Calculated properties

GGA-PBEsol gives tetragonal ordered In0.25Ga0.5Al0.25P in P-4m2, no. 115 (remark: without LO-TO splitting) a highest phonon wavenumber at q = 0 (without LO–TO splitting) of 437 cm^-1.
SevenNet-l3i5 (machine-learned potential) predicts that LaScO3 in P3m1 (remark: without LO-TO splitting) has a highest phonon wavenumber at q = 0 (without LO–TO splitting) of 559 cm^-1.
PET-OMat-S (machine-learned potential) predicts that Cu5FeSe6 in P3m1 (remark: without LO-TO splitting) has a highest phonon wavenumber at q = 0 (without LO–TO splitting) of 246 cm^-1.
PET-OMat-S (machine-learned potential) predicts that rhombohedral Fe4CuNi2 in R-3m, no. 166 (remark: without LO-TO splitting) has a highest phonon wavenumber at q = 0 (without LO–TO splitting) of 258 cm^-1.
PBE+D3(BJ) gives tetragonal WAs2 in I4/mmm, no. 139 (remark: without LO-TO splitting) a highest phonon wavenumber at q = 0 (without LO–TO splitting) of 210 cm^-1.
MACE-MPA-0 (machine-learned potential) predicts that In3PAs2 in P3m1 (remark: without LO-TO splitting) has a highest phonon wavenumber at q = 0 (without LO–TO splitting) of 300 cm^-1.
GGA-PBEsol predicts that MgCdSSe in R3m (-1.2% uniaxial strain along [0001]) (remark: without LO-TO splitting) has a highest phonon wavenumber at q = 0 (without LO–TO splitting) of 342 cm^-1.
PBE+D3(BJ) gives trigonal Se (4 GPa) (remark: without LO-TO splitting) a highest phonon wavenumber at q = 0 (without LO–TO splitting) of 201 cm^-1. In experiments on Se (P3221) at ambient pressure, the highest zone-centre phonon is 237 cm⁻¹ (Raman-active A1 mode).
GGA-PBEsol gives L12 PdAu3 (under uniaxial strain of -1.5% in the [001] direction) (remark: without LO-TO splitting) a highest phonon wavenumber at q = 0 (without LO–TO splitting) of 176 cm^-1.
Stillinger-Weber (force field) predicts that trigonal ordered Cd0.5Hg0.5S0.75Se0.25 in P3m1, no. 156 (remark: without LO-TO splitting) has a highest phonon wavenumber at q = 0 (without LO–TO splitting) of 367 cm^-1.
PET-MAD-S 1.6 (machine-learned potential) predicts that monoclinic TiSi2O6 in C2, no. 5 (biaxially strained by +1.5% in the (001) plane, cell otherwise fixed) (remark: without LO-TO splitting) has a highest phonon wavenumber at q = 0 (without LO–TO splitting) of 1066 cm^-1.
PET-OMat-S (machine-learned potential) predicts that trigonal SnSi5C6 in P3m1, no. 156 (6 GPa) (remark: without LO-TO splitting) has a highest phonon wavenumber at q = 0 (without LO–TO splitting) of 935 cm^-1.
PET-OMAD-S+D3(BJ) (machine-learned potential) predicts that hexagonal NaTaSeS in P-6m2, no. 187 (remark: without LO-TO splitting) has a highest phonon wavenumber at q = 0 (without LO–TO splitting) of 378 cm^-1.
r²SCAN predicts that AlInN2 in Cm (-0.75% biaxial strain in the (001) plane) (remark: without LO-TO splitting) has a highest phonon wavenumber at q = 0 (without LO–TO splitting) of 719 cm^-1.
PET-OMat-S (machine-learned potential) gives tetragonal ZrPb4Ge5 in I-4, no. 82 (remark: without LO-TO splitting) a highest phonon wavenumber at q = 0 (without LO–TO splitting) of 219 cm^-1.
PBE+D3 gives tetragonal LiAgClBr in P4/mmm, no. 123 ((100)-plane biaxial strain: +2.4%) (remark: without LO-TO splitting) a highest phonon wavenumber at q = 0 (without LO–TO splitting) of 160 cm^-1.